ilmenite-type SnTiO3 (R-3): theory against experiment

Lattice constant a: experiment: 5.075 Å (powder X-ray diffraction) | calculated: r2SCAN+rVV10 5.061 Å; r²SCAN 5.075 Å; GGA-PBEsol 5.076 Å